Computed values

Crystal  Symmetry  Method  Remark  Result  observed
La5Fe2O12  C2  r2SCAN+U  -  largest local moment 3.29 μB; magnetization 0.29 T; magnetic energy difference ΔE = E_other − E_FM (lowest-energy other order) 1 meV per magnetic atom  -
Eu2PO3N  Cmc2_1  r2SCAN+rVV10  -  largest local moment 6.71 μB; magnetization 1.60 T; magnetic energy difference ΔE = E_other − E_FM (lowest-energy other order) 13 meV per magnetic atom  -
NaRu3IrO8  Cm  r²SCAN  -  largest local moment 0.89 μB; magnetization 0.00 T; magnitude of the spin polarisation of the Fermi-level density of states 0.0 %; magnetic energy difference ΔE = E_other − E_FM (lowest-energy other order) -33.5 meV per magnetic atom  -
Cs2K2Ti3F12  R-3m  r2SCAN+U  the magnetic order is undecided  largest local moment 1.41 μB; magnetization 0.15 T; magnetic energy difference ΔE = E_other − E_FM (lowest-energy other order) 0.0 meV per magnetic atom  -
CsCl-type MnHg  Pm-3m  r²SCAN  -  largest local moment 4.25 μB; magnetization 0.00 T; magnitude of the spin polarisation of the Fermi-level density of states 0.0 %; magnetic energy difference ΔE = E_other − E_FM (lowest-energy other order) -56.1 meV per magnetic atom  ordered moment = 3.7 μB (powder, for Mn, neutron diffraction)
Ti2Co4SnSi  R-3m  r²SCAN  -  largest local moment 1.21 μB; magnetization 0.46 T; magnitude of the spin polarisation of the Fermi-level density of states 100 %; magnetic energy difference ΔE = E_other − E_FM (lowest-energy other order) 78 meV per magnetic atom  -
CrVN2  P6_3/mmc  r²SCAN  -  largest local moment 2.28 μB; magnetization 0.00 T; magnitude of the spin polarisation of the Fermi-level density of states 0.0 %; magnetic energy difference ΔE = E_other − E_FM (lowest-energy other order) -113 meV per magnetic atom  -
Y3CrO4Se2  P-3m1  r2SCAN+rVV10  the magnetic order is undecided  largest local moment 2.97 μB; magnetization 0.21 T; magnetic energy difference ΔE = E_other − E_FM (lowest-energy other order) 0.0 meV per magnetic atom  -
EuMgSc2O5  Cmcm  PBE  -  largest local moment 6.52 μB; magnetization 0.00 T; magnitude of the spin polarisation of the Fermi-level density of states 0.0 %; magnetic energy difference ΔE = E_other − E_FM (lowest-energy other order) -2 meV per magnetic atom  -
Cs2MnP2O7  Cm  HSE06  -  largest local moment 4.20 μB; magnetization 0.00 T; magnetic energy difference ΔE = E_other − E_FM (lowest-energy other order) -3 meV per magnetic atom  -
MgMn2Pd4Sb  P4/mmm  r²SCAN  -  largest local moment 4.28 μB; magnetization 0.00 T; magnitude of the spin polarisation of the Fermi-level density of states 0.0 %; magnetic energy difference ΔE = E_other − E_FM (lowest-energy other order) -14 meV per magnetic atom  -
KFeI4  I4_1/a  r2SCAN+U  -  largest local moment 3.85 μB; magnetization 0.00 T; magnetic energy difference ΔE = E_other − E_FM (lowest-energy other order) -7 meV per magnetic atom  -
LiCr2O4  Imma  r²SCAN  -  largest local moment 2.11 μB; magnetization 0.95 T; magnitude of the spin polarisation of the Fermi-level density of states 100 %; magnetic energy difference ΔE = E_other − E_FM (lowest-energy other order) 5 meV per magnetic atom  -
Nb3Mn6Fe2B4  Immm  r²SCAN  the magnetic order is undecided  largest local moment 3.68 μB; magnetization 0.69 T; magnitude of the spin polarisation of the Fermi-level density of states 27 %  -
MnNiBe  P6_3/mmc  r²SCAN  -  largest local moment 3.22 μB; magnetization 0.00 T; magnitude of the spin polarisation of the Fermi-level density of states 0.0 %; magnetic energy difference ΔE = E_other − E_FM (lowest-energy other order) -14 meV per magnetic atom  -
CuBe2CrO4  R-3m  r2SCAN+U  -  largest local moment 2.35 μB; magnetization 0.00 T; magnetic energy difference ΔE = E_other − E_FM (lowest-energy other order) -99 meV per magnetic atom  -
KMn2AsTe  I4mm  r2SCAN+rVV10  -  largest local moment 4.02 μB; magnetization 0.00 T; magnetic energy difference ΔE = E_other − E_FM (lowest-energy other order) -402.3 meV per magnetic atom  -
Ta2FeB7  R-3m  r²SCAN  -  largest local moment 1.77 μB; magnetization 0.00 T; magnitude of the spin polarisation of the Fermi-level density of states 0.0 %; magnetic energy difference ΔE = E_other − E_FM (lowest-energy other order) -19 meV per magnetic atom  -
RbNi4O8  Cmcm  r2SCAN+rVV10  the magnetic order is undecided  largest local moment 0.79 μB; magnetization 0.06 T; magnitude of the spin polarisation of the Fermi-level density of states 29 %  -
EuIr2As2  I4/mmm  r²SCAN  -  largest local moment 6.90 μB; magnetization 0.00 T; magnitude of the spin polarisation of the Fermi-level density of states 0.0 %; magnetic energy difference ΔE = E_other − E_FM (lowest-energy other order) -29 meV per magnetic atom  -
Mn5As2Se2  P-4m2  r²SCAN  the magnetic order is undecided  largest local moment 4.26 μB; magnetization 0.00 T; magnetic energy difference ΔE = E_other − E_FM (lowest-energy other order) -411.8 meV per magnetic atom  -
Zn3NiO4  Cm  r2SCAN+U  -  largest local moment 1.64 μB; magnetization 0.00 T; magnetic energy difference ΔE = E_other − E_FM (lowest-energy other order) -19.7 meV per magnetic atom  -
Cs2FeInF6  Fm-3m  r²SCAN  -  largest local moment 4.00 μB; magnetization 0.00 T; magnetic energy difference ΔE = E_other − E_FM (lowest-energy other order) -10 meV per magnetic atom  -
V2TcO6Cl2  P-3m1  r2SCAN+rVV10  -  largest local moment 1.42 μB; magnetization 0.00 T; magnetic energy difference ΔE = E_other − E_FM (lowest-energy other order) -84.5 meV per magnetic atom  -
TaTeI3  C2/m  r2SCAN+D4  -  largest local moment 0.06 μB; magnetization 0.00 T; magnitude of the spin polarisation of the Fermi-level density of states 19 %; magnetic energy difference ΔE = E_other − E_FM (lowest-energy other order) 1 meV per magnetic atom  -
Tl2NiMnCl6  P4/mmm  r2SCAN+U+rVV10  -  largest local moment 4.38 μB; magnetization 0.00 T; magnetic energy difference ΔE = E_other − E_FM (lowest-energy other order) -100 meV per magnetic atom  -
KCrO2  R3m  PBE  -  largest local moment 2.38 μB; magnetization 0.00 T; magnetic energy difference ΔE = E_other − E_FM (lowest-energy other order) -29 meV per magnetic atom  -
MnAu2  I4/mmm  r²SCAN  the magnetic order is undecided  largest local moment 4.15 μB; magnetization 0.98 T; magnitude of the spin polarisation of the Fermi-level density of states 14 %; magnetic energy difference ΔE = E_other − E_FM (lowest-energy other order) 2 meV per magnetic atom  ordered moment = 3 μB (CaC2 type, for Mn), saturation moment per atom = 1.13 μB (tetragonal, in a saturating field, field-induced ferromagnetic state, fields up to 300 kOe, pulsed-field magnetization)
Ra2TiTcO6  Amm2  r²SCAN  -  largest local moment 1.54 μB; magnetization 0.00 T; magnetic energy difference ΔE = E_other − E_FM (lowest-energy other order) -367 meV per magnetic atom  -
CoTiO3  R-3  r2SCAN+rVV10  -  largest local moment 2.52 μB; magnetization 0.00 T; magnetic energy difference ΔE = E_other − E_FM (lowest-energy other order) -6 meV per magnetic atom  ordered moment = 3.08 μB (for Co, at 1.5 K, by neutron diffraction, on a powder)
Sr2CoIrO6  C2/m  r2SCAN+U  -  largest local moment 2.62 μB; magnetization 0.00 T; magnitude of the spin polarisation of the Fermi-level density of states 0.0 %; magnetic energy difference ΔE = E_other − E_FM (lowest-energy other order) -9 meV per magnetic atom  -
montroseite VO(OH)  -  r2SCAN+U  -  largest local moment 1.53 μB; magnetization 0.66 T; magnetic energy difference ΔE = E_other − E_FM (lowest-energy other order) 4 meV per magnetic atom  -